Calculated properties

| compound | space group | case | functional | remark | result | experimental value |
|---|---|---|---|---|---|---|
| Cu₂BaO₂ | I4₁/amd, #141 | +2% uniaxial strain along [100], other dimensions held | PBEsol | - | hole mass (harmonic mean over directions) 0.878 m_e; energy relative to the unstrained cell 1.702 meV/atom; uniaxial stress, positive in tension 1.959 GPa | - |
| cubic SnK₂Cl₆ | - | +2% biaxial strain in the (001) plane | r2SCAN | - | volume 28.3 Å³/atom | unstrained SnK2Cl6 (Fm-3m): volume 27.64 Å³/atom (diffraction) |
| ZnCaPH | P6₃mc, #186 | - | PBEsol | - | volume 16.2 Å³/atom | - |
| Mg₄PbP₂Bi₂ | P4/mmm, #123 | - | rSCAN | doubtful: the average over energy may be far from the value at the Fermi level itself, and can even change the other way | density of states within about 0.2 eV of the Fermi level 0.582 states/eV per atom | - |
| Co₅IrSc₆ | Cmmm, #65 | +4.5% uniaxial strain along [001], other dimensions held | r2SCAN | - | density of states within about 0.4 eV of the Fermi level 0.572 states/eV per atom; spin polarisation near the Fermi level -25.26 %; largest spin moment on one atom 1.244 μB | - |
| InCr₂TaB₄ | Pmmm, #47 | - | r²SCAN+rVV10 | - | formation energy -0.33 eV/atom | - |
| C₄H₁₀Br₂CuN₁₀ | P1̄, #2 | - | HSE06+D3(BJ) | - | magnetic moment 0.04 μB/atom | - |
| C₂H₁₂Ga₂N₂ | P2₁/c, #14 | +2.25% shear strain between [001] and [010] | rVV10 | - | energy relative to the unstrained cell 0.158 meV/atom; shear stress 0.223 GPa | - |
| TiFeGa | I4mm | - | LDA | - | magnetic moment 0.31 μB/atom | - |
| Ga₂Co₄FeMn | R3m, #160 | +2.4% biaxial strain in the (11-20) plane | PBEsol | - | strain normal to the (11-20) plane -1.645 % | - |
| Ni2Cu7 | P-31m | - | PBEsol+SOC | - | density of states within about 0.2 eV of the Fermi level 0.519 states/eV per atom | - |
| MoLi₂Te₄ | I4̄2m, #121 | at 4 GPa | r²SCAN+rVV10 | - | lattice constant a 6.040 Å; lattice constant c 10.41 Å; density 5.426 g/cm³; mean distance to the nearest neighbour 2.559 Å; shortest distance from Mo to its first shell of neighbours 2.530 Å; longest distance from Mo to its first shell of neighbours 2.530 Å | - |
| MgCa₂BaSi₂O₈ | P3̄m1, #164 | - | r2SCAN | - | volume 12.4 Å³/atom | MgCa2BaSi2O8 (P-3): volume 12.38 Å³/atom (diffraction) |
| InBi₂S₄I | C2/m, #12 | - | HSE06 | - | calculated band gap 2.26 eV | - |
| Mn₄MoTi | F4̄3m, #216 | +1.6% biaxial strain in the (001) plane | r2SCAN | doubtful: the average over energy may be far from the value at the Fermi level itself, and can even change the other way | density of states within about 0.2 eV of the Fermi level 1.449 states/eV per atom | - |
| CdCu₂GeSe₂Te₂ | Fmm2, #42 | - | r2SCAN | - | density of states within about 0.2 eV of the Fermi level 0.031 states/eV per atom | - |